[DFT (PBEsol)] Cd3 Hg3 Mg1 Te7 [#160], biaxial ε_∥ = -1%, (0001) plane (remark: doubtful: the gap is so narrow that the bands may be crossed or inverted): calculated band gap = 0.04 eV
[DFT (PBE)] Fe16 Sn7 Ti6 [#225]: net magnetic moment = 0.87 μB/atom
[optB88-vdW] rhombohedral dibismuth triselenide: volume = 29.5 Å³/atom; vs experiment: volume = 28.38 Å³/atom (diffraction)
[optB88-vdW] C1 Se1 Sn1 Sr1 [#160], at 2 GPa: mean Fermi velocity = 2.061 10⁵ m/s
[TPSS] Mn2 S1 Se1 [#21]: calculated band gap = 1.32 eV
[DFT (PBE)] C1 Hf2 N3 Si1 Ti3 [#44], at 6 GPa: density of states within about 0.2 eV of the Fermi level = 0.403 states/eV per atom
[DFT (PBE)] TiVO4 [Cmmm], -1% uniaxial strain along [010]: density of states within about 0.2 eV of the Fermi level = 0.513 states/eV per atom, spin polarisation near the Fermi level = 99.77 %, largest spin moment on one atom = 0.952 μB, energy relative to the unstrained cell = 1.421 meV/atom, uniaxial stress, positive in tension = -3.913 GPa
[DFT (PBEsol)] C2 Nb3 W1 [#8], +1% [001] uniaxial strain: density of states within about 0.2 eV of the Fermi level = 0.386 states/eV per atom, energy relative to the unstrained cell = 1.530 meV/atom, uniaxial stress, positive in tension = 3.904 GPa
[SevenNet-l3i5 (machine-learned potential)] Cd1 H2 Li1 [#123], at 5 GPa: volume = 10.3 Å³/atom
[HSEsol] ideal β-cristobalite germanium(IV) oxide: calculated smallest direct gap = 4.835 eV; vs experiment: GeO2 (rutile, P42/mnm): band gap = 4.68 eV
[HSE06 hybrid DFT] Cd2 Mg1 Se1 Te2 [#156]: calculated smallest direct gap = 1.349 eV
[DFT (PBE)] NiS [P63/mmc], on the lattice of CuS: net magnetic moment = 0.25 μB/atom
[DFT-LDA] FeCoPtNi [P2/m]: net magnetic moment = 1.28 μB/atom; vs experiment: Fe0.25Co0.25Ni0.25Pt0.25 (alloy, Fm-3m): saturation moment per atom = 1.456 μB (50 K, isothermal magnetization curve)
[r2SCAN meta-GGA] C2 Si1 W1 [#8], -0.5% [100] uniaxial strain: lattice constant a = 26.78 Å, lattice constant b = 3.089 Å, lattice constant c = 5.611 Å, density = 8.457 g/cm³, mean distance to the nearest neighbour = 1.917 Å, shortest distance from C to its first shell of neighbours = 1.823 Å
[PBE0@PBE] InGa2AlSe6 [Cm]: calculated band gap = 1.57 eV
[DFT (PBE)] thortveitite-type indium digermanate [#12]: hole mass (harmonic mean over directions) = 1.286 m_e
[DFT (PBEsol)] Hf1 N6 Ti5 [#12], +0.8% [100] uniaxial strain: longest distance from N to its first shell of neighbours = 2.182 Å, mean transverse strain = -0.180 %
[r2SCAN meta-GGA] Nb1 Pt2 Si3 [#26]: density of states within about 0.4 eV of the Fermi level = 0.291 states/eV per atom
[PET-OMat-S (machine-learned potential)] Cu1 O4 V1 [#74]: volume = 11.7 Å³/atom
[DFT-LDA] S2 Sc2 Se2 Zn1 [#35], constrained to the ZnAl2S2Se2 lattice (remark: without LO-TO splitting): highest zone-center phonon frequency = 392 cm-1
[SevenNet-0 (machine-learned potential)] Ti1 W1 [#221], uniaxially strained by +2.4% along [111], zero transverse strain (remark: without LO-TO splitting): highest zone-center phonon frequency = 155 cm-1
[SCAN] PtMg2 [Fm-3m]: volume = 19.6 Å³/atom
[DFT (PBE)] TaVO5 [Pm]: volume = 13.0 Å³/atom; vs experiment: TaVO5 (Pnma): volume = 16.19 Å³/atom (diffraction)
[DFT (PBE)] Al1 Ga1 In1 N3 [#156]: elastic Debye temperature = 544.5 K